DFT results

DFT (PBEsol) predicts that CrB-type niobium monoboride has an electron-phonon coupling parameter of 0.232 and an electron mean free path at 300 K of 16.98 nm.
r2SCAN meta-GGA predicts that B2 RuZr [Pm3̄m] has an electron-phonon coupling parameter of 0.158 and an electron mean free path at 300 K of 35.27 nm.
r2SCAN meta-GGA gives B1 tantalum monocarbide an electron-phonon coupling parameter of 0.976 and an electron mean free path at 300 K of 3.641 nm. Experimentally, it has an electron–phonon coupling constant of 0.62.
r2SCAN meta-GGA gives In₃La [Pm3̄m] (+4.5% uniaxial strain parallel to [110]) an electron-phonon coupling parameter of 0.523 and an electron mean free path at 300 K of 7.617 nm. When unstrained In3La (Pm-3m) is measured, the electron–phonon coupling constant is 0.44 (by McMillan's formula, from Tc and heat capacity).
DFT (PBEsol) predicts that rock-salt scandium monosulfide (+2.25% uniaxial strain parallel to [110]) (remark: doubtful) has an electron-phonon coupling parameter of 0.809. When unstrained ScS (rocksalt, Fm-3m) is measured, the electron–phonon coupling constant is 0.61 (ceramic, by McMillan's formula, specific heat with McMillan formula).
DFT (PBEsol) predicts that B2 CoAl [Pm-3m] (at 15 GPa) has an electron-phonon coupling parameter of 0.057 and an electron mean free path at 300 K of 76.08 nm.
r2SCAN meta-GGA predicts that LiMg [Cmme] (2/2 SL) has an electron-phonon coupling parameter of 0.296 and an electron mean free path at 300 K of 17.96 nm.
DFT (PBEsol) gives trinickel silicide (Ni₃Si) [Pm3̄m] (-2.4% strain along the [110] axis, no transverse cell relaxation) (remark: doubtful) an electron-phonon coupling parameter of 0.101 and an electron mean free path at 300 K of 10.69 nm.
r2SCAN meta-GGA predicts that rock-salt ScP [Fm-3m] (at 8 GPa) has an electron-phonon coupling parameter of 0.102 and an electron mean free path at 300 K of 38.68 nm.
r2SCAN meta-GGA predicts that fcc palladium (P = 20 GPa) has an electron-phonon coupling parameter of 0.329 and an electron mean free path at 300 K of 9.957 nm.
DFT (PBEsol) predicts that CsCl-type CuSc has an electron-phonon coupling parameter of 0.417 and an electron mean free path at 300 K of 4.661 nm.
DFT (PBEsol) gives α-titanium (-3.6% equibiaxial strain in (0001), other strain components zero) (remark: doubtful) an electron-phonon coupling parameter of 0.597. Experimentally, unstrained Ti (hcp, P63/mmc) has an electron–phonon coupling constant of 0.38.